Computed values

We ran PBE+D4 on GaBP2 [R3m] (+1% biaxial strain in the (0001) plane) and found that its volume is 16 Å³/atom.

When cubic ZrO2 (at 3 GPa) is calculated with PBEsol, the volume is 11 Å³/atom. As measured, ZrO2 (Fm-3m) at ambient pressure has a volume of 10.99 Å³/atom (diffraction).